WRu2Ni (space group P4/mmm)
functional: r²SCAN
mean density of states in a window of roughly ±0.2 eV centred on EF: 0.522 states/eV per atom
Fermi-surface average of vF: 5.026 10⁵ m/s

Au2BrI (space group P-42_1m), +1% uniaxial strain along [110], other dimensions held
functional: rVV10
remark: without LO-TO splitting
ω_max(Γ): 212 cm⁻¹

SrAg2Sn2 (space group I4/mmm)
functional: rev-vdW-DF2
calculated energy band gap: 0.00 eV

Cd3HgSb4As4 (space group R3m), +3% biaxial strain in the (0001) plane
functional: CHGNet 0.3.0 (machine-learned potential)
remark: doubtful: it relaxed to a cell whose proportions differ from the given one's by over 8%
average volume per atom: 28.2 Å3/atom

ZrRuCoP2 (space group I-4m2)
functional: MS1
average volume per atom: 13.5 Å3/atom

molybdenum dinitride (space group P6_3/mmc), at 15 GPa
functional: PET-OMat-S+D3(BJ) (machine-learned potential)
average volume per atom: 9.0 Å3/atom

Sr2ScNbO6 (space group C2/m), +3.6% shear strain between [001] and [010]
functional: r²SCAN
remark: without LO-TO splitting
ω_max(Γ): 818 cm⁻¹

LuIr (space group P6_3/mmc)
functional: HSE
E_form: -0.81 eV atom⁻¹
observed: LuIr (Pm-3m): formation enthalpy -171 kJ/mol (298 K, high temperature calorimetry)

MgZnSn (space group F-43m)
functional: PET-OMat-S (machine-learned potential)
average volume per atom: 22.5 Å3/atom

GaAl3N4 (space group Amm2), -1.5% biaxial strain in the (001) plane
functional: HSEsol
calculated energy band gap: 4.22 eV
observed: GaAl3N4 (alloy, P63mc): band gap 5.2 eV (film, doped, 295 K, photoluminescence)

Au2CdSiS4 (space group I-42m)
functional: r²SCAN
effective mass of electrons: 0.11 m_0

ScAgPb (space group F-43m)
functional: r²SCAN
theoretical density: 8.365 g/cm³
average distance from each atom to its closest neighbor: 2.853 Å
cell length a: 6.588 Å
⟨d⟩ from the Ag site to its 8 NNs: 2.853 Å